First-principles data

barium cobalt arsenide (BaCo2As2) (I4/mmm) was studied in DFT-r2SCAN, where its calculated band gap equals 0.00 eV. Measurements on it find a band gap of 0 eV (metallic, no gap).

intermetallic La2Ru3CoAl4 (P-4m2) was studied in optB88-vdW, where its calculated band gap equals 0.00 eV.